DFT results

YCsS$_2$O$_8$ [P$\bar{3}$m1, trigonal] was studied in RS-DDH, where its computed band gap equals 9.52 eV.
Within HSE03, ZnSe [Fm-3m] (+2% biaxial strain in the (001) plane) is found to have a density of states within about 0.2 eV of the Fermi level of 0.201 states/eV per atom, a mean Fermi velocity of 3.971 10⁵ m/s, an energy relative to the unstrained cell of 5.826 meV/atom and a mean in-plane stress, positive in tension of 2.304 GPa.
Ga$_2$In$_3$B$_2$N$_7$ [R3m, rhombohedral] was studied in r²SCAN (remark: without LO-TO splitting), where its highest zone-center phonon equals 1237 cm⁻¹.
Al$_2$ZnAgCa [Imm2, orthorhombic] was studied in PET-MAD-S 1.6 (machine-learned potential), where its volume equals 19.9 Å³ per atom.
Within r²SCAN, AlGa$_5$Sb$_4$As$_2$ [P3m1, trigonal] is found to have a lowest optical phonon at the zone centre (negative if imaginary) of 31.71 cm⁻¹.
Ga$_4$NPSbAs [I$\bar{4}$, tetragonal] was studied in GGA-PBEsol, where its lowest optical phonon at the zone centre (negative if imaginary) equals 79.92 cm⁻¹.
AlSc$_2$N$_3$ [Immm, orthorhombic] was studied in HSE, where its volume equals 10.4 Å³ per atom.
Pt$_5$Mn [Cmmm, orthorhombic] was studied in SevenNet-0 (machine-learned potential), where its bulk modulus equals 204 GPa.
Within MACE-MPA-0 (machine-learned potential), YGe$_2$TaO$_8$ [I$\bar{4}$m2, tetragonal] is found to have a lowest optical phonon at the zone centre (negative if imaginary) of 98.07 cm⁻¹.
Within GGA-PBEsol, CdAg$_2$SiSe$_2$Te$_2$ [Fmm2, orthorhombic] is found to have a lowest optical phonon at the zone centre (negative if imaginary) of 22.79 cm⁻¹, a mean lattice thermal conductivity at 300 K of 0.808 W/(m K) and a mean lattice thermal conductivity at 300 K with a single isotope of each element of 0.812 W/(m K).
Within GGA-PBEsol, PbMg3TeSSe2 [Cm] is found to have an elastic Debye temperature of 168.7 K.
Within GGA-PBEsol, AgLi4NBr2 [R-3m] is found to have an elastic constant C13 of 28.72 GPa, an elastic constant C33 of 71.83 GPa, an elastic constant C44 of 15.91 GPa, a Poisson's ratio (Hill average) of 0.320, a longitudinal speed of sound in a polycrystal of 3.983 km/s and a transverse speed of sound in a polycrystal of 2.049 km/s.
Within HSE, wurtzite-derived ZnSiN$_2$ (biaxially strained by -1% in the (001) plane) is found to have a computed band gap of 5.06 eV.
CaZn3SeTe3 [R3m] was studied in GGA-PBEsol (remark: doubtful: the cell is unstable against strain in DFT), where its elastic constant C11 equals 67.36 GPa, its elastic constant C12 equals 34.93 GPa, its elastic constant C13 equals 28.64 GPa, its elastic constant C33 equals 81.28 GPa and its elastic constant C44 equals -11.83 GPa.
Within r²SCAN+rVV10, SnS2 [R-3m] is found to have a volume of 23.3 Å³ per atom.
Within GFN1-xTB (tight binding), MoNbS$_3$Se [P3m1, trigonal] (under uniaxial strain of +1.5% in the [11$\bar{2}$0] direction, other dimensions fixed) (remark: doubtful: it relaxed to a cell whose proportions differ from the given one's by over 8%) is found to have a density of states within about 0.2 eV of the Fermi level of 0.799 states/eV per atom, an energy relative to the unstrained cell of 1.607 meV/atom and a uniaxial stress, positive in tension of 1.817 GPa.
Within mBJ, Al$_2$S$_3$ [Imm2, orthorhombic] is found to have a computed smallest direct gap of 3.045 eV. In the lab, Al2S3 (P61) shows a band gap of 4.1 eV.
Within GGA-PBEsol, ScSbCr$_2$O$_6$ [R3, rhombohedral] (remark: not the ground state; doubtful) is found to have an electron effective mass of 2.48 electron masses.
Ta$_2$MgO$_6$ [P4$_2$/mnm, tetragonal] (biaxially strained by -3% in the (001) plane) was studied in RS-DDH, where its computed smallest direct gap equals 5.246 eV. Experimentally, Ta2MgO6 (P42/mnm) has an optical gap of 4.28 eV (at an unstated temperature, from the absorption edge in transmission, on a single crystal).
Within rVV10, PdTeO$_3$ [P2$_1$/m, monoclinic] is found to have a computed band gap of 0.55 eV.
MnTiF6 [R-3] (on the lattice of MnNiF6) was studied in GGA-PBEsol, where its magnetic moment equals 0.62 μB per atom.
Sc$_2$PBi [P6$_3$/mmc, hexagonal] (+1.5% biaxial strain parallel to (11$\bar{2}$0), zero out-of-plane strain) was studied in GGA-PBEsol, where its density of states within about 0.2 eV of the Fermi level equals 0.687 states/eV per atom, its energy relative to the unstrained cell equals 5.254 meV/atom and its mean in-plane stress, positive in tension equals 2.481 GPa.
Zn$_3$AuPd$_2$ [P4/mmm, tetragonal] was studied in PET-OMAD-S (machine-learned potential) (remark: without LO-TO splitting), where its highest zone-center phonon equals 204 cm⁻¹.
Y4GaSi3 [Cm] was studied in GGA-PBEsol (remark: doubtful: it relaxed to a cell whose proportions differ from the given one's by over 8%), where its bulk modulus equals 90 GPa.